DFT results

Formula & Symmetry & experiment & Theory & Remark & Formation energy from the elements [eV/atom] \\
\hline
NaSbTe$_{2}$ & C2/c & - & LDA & - & -0.43 \\
Co-Ni compound Co$_{3}$Ni & Pmmn & - & SevenNet-l3i5 (machine-learned potential) & - & -0.01 \\
Ta-Ti compound TaTi$_{5}$ & P6/mmm & - & HSE06 & doubtful: it includes the strain energy of another functional's geometry & 0.03 \\
SrMg6Al2 & P4/mmm & - & HSE06 & doubtful: it includes the strain energy of another functional's geometry & -0.08 \\
RbF5 & I41/amd & - & r2SCAN & - & -1.00 \\
CuInBr$_{4}$ (copper indium bromide) & C2/m & - & r²SCAN+D3(BJ) & - & -0.92 \\
Mn2RhN & P-6m2 & - & r2SCAN & doubtful: a missing or small moment may come from starting with too little spin, or none & -0.04 \\
Cu2ZnO3 & P-3m1 & - & LDA & doubtful: it includes the strain energy of another functional's geometry & -0.90 \\
ZnLuAlTe$_{4}$ (zinc lutetium aluminum telluride) & I$\bar{4}$ & - & PBEsol & - & -0.55 \\
BiS$_{2}$ (bismuth sulfide) & C2/m & - & LAK & doubtful: it includes the strain energy of another functional's geometry & -0.34 \\
Y3PdZn2Al3 & P-62m & - & MS-B86bl & - & -0.66 \\
C$_{14}$H$_{24}$Pb$_{2}$ & C2/m & - & r2SCAN & doubtful: it includes the strain energy of another functional's geometry & 0.02 \\
SnPd$_{2}$SeS$_{2}$ & C2/m & - & HSE06 & doubtful: it relaxed to a cell whose proportions differ from the given one's by over 8% & -0.45 \\
PtCoGeSi & P4mm & - & LDA & - & -0.38 \\
Y-Cu-Ga compound Y$_{2}$Cu$_{2}$Ga & Cmmm & - & BLYP & doubtful: it includes the strain energy of another functional's geometry & -0.42 \\
C$_{10}$H$_{8}$N$_{2}$Te$_{2}$ & P2$_{1}$/c & - & rVV10 & - & 0.05 \\
VMnGaC (vanadium manganese gallium carbide) & P$\bar{3}$m1 & - & MACE-MPA-0 (machine-learned potential) & - & -0.35 \\
Hf$_{4}$TiBN$_{4}$ & I4/m & - & SCAN+rVV10 & - & -1.79 \\
SnAg$_{2}$SbBi$_{2}$ & Cm & - & PBEsol & - & 0.05 \\
HfPd$_{6}$Ge$_{6}$ (hafnium palladium germanide) & P6/mmm & - & r2SCAN & - & -0.31 \\
Ag7Pb3 & C2/m & - & HSE06 & - & 0.07 \\
U2NiZnSn2 & P-6m2 & - & SOGGA11 & doubtful & 0.13 \\
Ba$_{2}$Au$_{3}$Sn$_{4}$As (barium gold tin arsenide) & P$\bar{4}$m2 & - & r²SCAN+SOC & - & -0.62 \\
ScSb (scandium antimonide) & P2$_{1}$3 & ScSb (Fm-3m): formation enthalpy -224 kJ/mol (298 K, direct synthesis calorimetry) & optB88-vdW & doubtful: it includes the strain energy of another functional's geometry & -0.75 \\
Au-Ag-Pd-In compound AuAgPd$_{6}$In$_{4}$ & P3m1 & - & mBEEF & - & -0.44 \\
AlGaS2Se & Cmc21 & - & r²SCAN+D3(BJ) & - & -1.01 \\
In$_{2}$NP & P3m1 & - & PBEsol & - & 0.04 \\
Sc$_{4}$As$_{2}$PSe & P4/mmm & - & HSE06 & - & -1.71 \\
Zr$_{4}$SSe$_{6}$Te & Cm & - & rev-vdW-DF2 & - & -1.20 \\
Sr$_{4}$TaVN$_{2}$O$_{6}$ & Amm2 & - & HSE06 & - & -2.52 \\
In$_{6}$AlP$_{5}$Sb$_{2}$ & R3m & - & r2SCAN & - & -0.29 \\
SnPd2Cu & P4/mmm & - & HSE06 & - & -0.53 \\